Computed values

At the r²SCAN level, the (0001) facet of Sr3CrN3 [P6_3/m, #176] (10.4 Å thick layer) shows a computed minimum direct energy gap of 0.363 eV.

At the PBE0@PBE level, InAl2As3 [I-4m2, #119] shows a computed minimum direct energy gap of 2.578 eV.

According to GLLB-SC, the (10-10) facet of cadmium(II) sulfide [P6_3/mmc, #194] (9.9 Å thick layer) has a computed minimum direct energy gap of 1.534 eV. Experiment gives bulk CdS (wurtzite, P63mc) a band gap of 2.41 eV (direct).

According to HSE06@PBE, the (110) facet of tetragonal germanium oxide (9.4 Å thick layer) has a computed minimum direct energy gap of 3.060 eV. Measurements on bulk GeO2 (rutile, P42/mnm) find a band gap of 4.6 eV.

At the HSE06@PBE level, the (11-20) facet of RbKGeF6 [P3m1, #156] (5.9 Å thick layer) shows a computed minimum direct energy gap of 7.662 eV.

According to PW91, the (110) surface of rutile TiO2 [P42/mnm] (12.9 Å film) has a computed minimum direct energy gap of 2.101 eV. As measured, bulk TiO2 (rutile, P42/mnm) has a smallest direct gap of 3.2 eV.

According to HSE06@PBE, an ultrathin sheet of In2SeS [P6_3mc, #186] (1L) has a computed minimum direct energy gap of 2.533 eV.

According to PBE0@PBE, Mg6SeTe5 [P-3m1, #164] has a computed minimum direct energy gap of 2.435 eV.

According to HSEsol, the (11-20) surface of Al2PAs [R3m] (11.8 Å film) has a computed minimum direct energy gap of 2.148 eV.

According to r²SCAN, the (100) surface of Sr2HfSnO6 [I4/m] (8.7 Å film) has a computed minimum direct energy gap of 3.110 eV.

At the LDA level, the (100) facet of Sc3AlN4 [I4/mmm, #139] (11.0 Å thick layer) shows a computed minimum direct energy gap of 0.331 eV.

At the GGA-PBEsol level, the (010) facet of BaGa2As2 [P2_1/c, #14] (14.8 Å thick layer) shows a computed minimum direct energy gap of 0.943 eV.

At the HSE06@PBE level, an ultrathin sheet of germanium phosphide [C2/m, #12] (1L) shows a computed minimum direct energy gap of 2.483 eV. As measured, bulk GeP (C2/m) has a band gap of 0.9 eV.

At the HSE06@PBE level, an ultrathin sheet of WMoS2Se2 [Pm, #6] (3-layer stack) (remark: doubtful: the step to a band edge, which was taken from another method's bands, may not hold here) shows a computed minimum direct energy gap of 0.778 eV. When WMoS2Se2 (alloy, P63/mmc) is measured, the optical gap is 1.74 eV (nanostructure, UV-Vis absorbance).

According to GGA-PBEsol, the (110) facet of Pb4SSe3 [P4/mmm, #123] (9.1 Å thick layer) has a computed minimum direct energy gap of 0.652 eV.

According to HSE06@PBE, the (100) surface of Zn5S3Te2 [C2] (17.8 Å film) has a computed minimum direct energy gap of 2.039 eV.